Calculated properties

ordered Sn$_{0.5}$Si$_{0.5}$S$_{2}$ [P3m1] by DFT-PBE → hole effective mass (harmonic mean over directions) 0.640 m₀
ordered Zr$_{0.75}$Hf$_{0.25}$O$_{2}$ [P$\bar{4}$m2] by HSE06@PBE → calculated bandgap 6.2 eV
ordered Ga$_{1.5}$Al$_{0.5}$O$_{3}$ [R3], +1% biaxial strain parallel to (0001) by DFT-PBE → strain component in the direction normal to (0001) -0.646 %
K1 La1 O6 Ti2 [I$\bar{4}$2m] by MACE-MPA-0 (machine-learned potential) → lowest zone-center optical phonon frequency (negative if imaginary) -108.2 1/cm
Al1 Ga1 Mn2 Pb2 [P4mm] by MACE-MPA-0 (machine-learned potential) → bulk modulus K 36 GPa
Al5 In1 P6 [Pmm2] by DFT-r2SCAN (remark: doubtful) → m$_{e}$* 0.36 m₀
Al2 C2 Ti3 V1 [P3m1], -1% biaxial strain parallel to (0001) by DFT-PBEsol → calculated bandgap 0.0 eV
Ga1 H1 O2 [Pnnm] by DFT-r2SCAN (remark: doubtful: it includes the strain energy of another functional's geometry) → formation energy -1.7 eV/atom [experimental value: Ga1 H1 O2 (Pnma): formation enthalpy = -705.1 kJ/mol (powder, from solubility measurements and heat-capacity entropy)]
Al4 As3 N1 [Pmm2] by PET-OMat-S (machine-learned potential) → formation energy -0.5 eV/atom
Al3 La2 O9 Y1 [P4/mmm] by DFT-r2SCAN → length of lattice vector a 3.753 Å, c-axis length 11.26 Å, crystal density 6.196 g/cc, ⟨d$_{NN}$⟩ 2.021 Å, minimum distance from Y to its nearest neighbors 2.604 Å, longest Y–neighbour distance in the first coordination sphere 2.654 Å
Al1 C1 Ta1 Ti1 [P$\bar{6}$m2] by DFT-PBEsol → electronic density of states near the Fermi level (within about 0.2 eV) 0.343 states/eV per atom
C2 Cd2 Co3 Ni3 [P4mm], +1.5% biaxial (110) strain at constant perpendicular cell length by DFT (LDA) → net spin moment 0.0 μB per atom
ordered Al$_{0.75}$In$_{0.25}$ [I4/mmm], +2% biaxial strain parallel to (001) by DFT-r2SCAN (remark: doubtful: the k-mesh, or the interpolation on it, may be too coarse) → average volume per atom 19 Å^3/atom
Ga2NbSbO8 [Cm] by DFT-r2SCAN → crystal density 5.376 g/cc, ⟨d$_{NN}$⟩ 1.893 Å, length of lattice vector a 12.38 Å, lattice constant b 3.830 Å, c-axis length 6.579 Å, lattice parameter β (conventional cell) 107.3 deg
Al2 As3 Ga1 [P3m1], +2.4% biaxial (0001) strain at constant perpendicular cell length by GW (G₀W₀@PBE) → calculated E$_{g}$^dir 1.309 eV
HfMn2 [P63/mmc], -1% biaxial strain in the (11-20) plane by LAK → electronic density of states near the Fermi level (within about 0.4 eV) 1.094 states/eV per atom